trigonal GaAl2N3 (#156)
functional: GLLB-SC
calculated minimum direct energy gap: 4.443 eV
measured: GaAl2N3 (alloy, P63mc): band gap 4.87 eV (film, optical transmittance and reflectance)

AgBiCl4, freestanding sheet, uniaxial strain ε_xx = +2%, x ∥ shortest lattice vector
functional: HSE06@PBE
calculated minimum direct energy gap: 3.021 eV

trigonal GeBi3SbTe7 (#156), ε_biax = -1.5% in the (0001) plane
functional: LDA (VWN)
calculated minimum direct energy gap: 0.355 eV

orthorhombic PbSnO2 (#28), ε_biax = +2% in the (001) plane, all other strains zero
functional: PBE0@PBE
remark: doubtful: the k-points may have missed a band edge, or a crossing of bands
calculated minimum direct energy gap: 3.465 eV

monoclinic Li4LaNbN4 (#10)
functional: HSE03
calculated minimum direct energy gap: 1.605 eV

defect pyrochlore AgTaO3, ε_biax = +2.4% in the (110) plane, all other strains zero
functional: GLLB-SC
calculated minimum direct energy gap: 3.044 eV

rock-salt NaF (Fm-3m), at 6 GPa
functional: GW (G0W0@PBE)
calculated minimum direct energy gap: 11.55 eV
measured: NaF (Fm-3m) at ambient pressure: band gap 11.5 eV

löllingite-type RuAs2, ε_biax = +2.4% in the (001) plane, all other strains zero
functional: DFT (PBEsol)
calculated minimum direct energy gap: 0.746 eV

Ge2Si3O10 (C2), +1% biaxial strain in the (001) plane, other dimensions held
functional: PBEsol+D3
calculated minimum direct energy gap: 4.442 eV

rhombohedral YLuScAlO6 (#146), lattice fixed to that of LuInScAlO6
functional: WC
calculated minimum direct energy gap: 4.468 eV

cubic ordered Sn0.125Si0.875 (#215), +1.5% uniaxial strain parallel to [110]
functional: r2SCAN meta-GGA
calculated minimum direct energy gap: 0.340 eV

tetragonal LiCa2LaTi4O12 (#139), at a pressure of 4 GPa
functional: HSE06 hybrid DFT
calculated minimum direct energy gap: 3.493 eV